Calculated properties

Crystal, Symmetry, System, experimental value, Functional, Remark, Result
CuZrPO5, C2/c, -, -, PBEsol, -, computed smallest direct gap 2.026 eV
S, I4/mmm, at 2 GPa, S (Fddd) at ambient pressure: band gap 2.65 eV (298 K), rVV10, -, computed band gap 0.00 eV
Rb2NiF5, P4/mmm, spins alternating (100) planes, -, r2SCAN, -, volume 17.9 Å³ per atom
RuNi₃Al₄, P4/mmm, -, -, HSE06, -, lowest optical phonon at the zone centre (negative if imaginary) 157.8 cm⁻¹
Ti3Fe2Ag, P4/mmm, -, -, EAM (force field), without LO-TO splitting, highest zone-center phonon 279 cm⁻¹
CsCl-type neptunium arsenide, -, -, -, HSE06, -, magnetic moment 1.99 μB per atom
Ga₂B₂N₃Sb, R3m, -, -, r²SCAN+rVV10, -, computed band gap 0.00 eV
Pt5CuP, P4/mmm, -, -, PET-MAD-S 1.6 (machine-learned potential), -, elastic constant C44 64.29 GPa; Poisson's ratio (Hill average) 0.339; longitudinal speed of sound in a polycrystal 4.246 km/s; transverse speed of sound in a polycrystal 2.094 km/s; elastic Debye temperature 285.1 K
Sr3NbN3, Cmcm, -, -, DD-PBE0, -, computed band gap 1.52 eV
SrSc₂InGe, I4mm, -, -, r2SCAN, -, volume 26.8 Å³ per atom
Hf₄Ni₄BiSb₃, Amm2, -, -, HSE06+D3(BJ), doubtful: it includes the strain energy of another functional's geometry, energy relative to the Fmm2 order 3.151 meV/atom
Pd₃Au₂AgIn₂, R3m, -, -, r2SCAN, -, lattice constant a 4.583 Å; lattice constant c 22.53 Å; density 12.78 g/cm³; mean distance to the nearest neighbour 2.780 Å
SrAsH, R3m, under biaxial strain of +1.5% in the (0001) plane, -, PBEsol, -, volume 21.8 Å³ per atom
TiAl3-type Pd₃In, I4/mmm, -, -, SOGGA, -, reflectance at 589 nm 63.07 %; refractive index at 589 nm 2.454; extinction coefficient at 589 nm 3.828; refractive index at 193 nm 1.419; extinction coefficient at 193 nm 1.400
AgCu₈, I4/mmm, -, -, EAM (force field), -, elastic constant C44 58.74 GPa; Poisson's ratio (Hill average) 0.375; longitudinal speed of sound in a polycrystal 4.199 km/s; transverse speed of sound in a polycrystal 1.877 km/s; elastic Debye temperature 270.9 K
Ba₃NiRu₂Ir₃As₆, F222, under biaxial strain of +1.2% in the (100) plane, -, r2SCAN, -, "density of states within about 0.4 eV of the Fermi level 0.559 states/eV per atom; energy relative to the unstrained cell 3.008 meV/atom; mean in-plane stress, positive in tension 1.800 GPa"
ordered SnTe₀.₁₂₅S₀.₈₇₅, Cm, -, -, mBJ, -, hole mass (harmonic mean over directions) 0.489 m_e
AgAlZrSe₄, I4̄, -, -, PET-OMAD-S (machine-learned potential), -, volume 26.8 Å³ per atom
ordered CoNiGe₀.₅Si₀.₅, P4mm, -, -, PBEsol, -, lattice constant a 3.387 Å; lattice constant c 5.923 Å; density 8.211 g/cm³; mean distance to the nearest neighbour 2.255 Å
C₉H₆FeO₈, P1̄, -, "volume 11.81 Å³/atom (100 K, diffraction)", HSE06+D3(BJ), -, volume 11.9 Å³ per atom
ordered PbMg₃Se₂Te₁.₅S₀.₅, Fmm2, under biaxial strain of -2% in the (001) plane, -, HSE06, -, volume 30.8 Å³ per atom
AgCuHgGeTe₄, I4̄, -, -, LDA, -, computed band gap 0.00 eV
InAlPAs, P3m1, -1.5% uniaxial strain along [1-100], -, PBEsol, -, volume 23.9 Å³ per atom
PtIr₄Al₅, P4/m, -, -, r2SCAN, -, formation energy -1.02 eV per atom